Simulation summary

In the lab, ZnSe (P63mc) shows a volume of 22.39 Å³/atom (diffraction). wurtzite ZnSe [P63mc] was studied in r²SCAN+rVV10, where its volume equals 22.5 Å³/atom.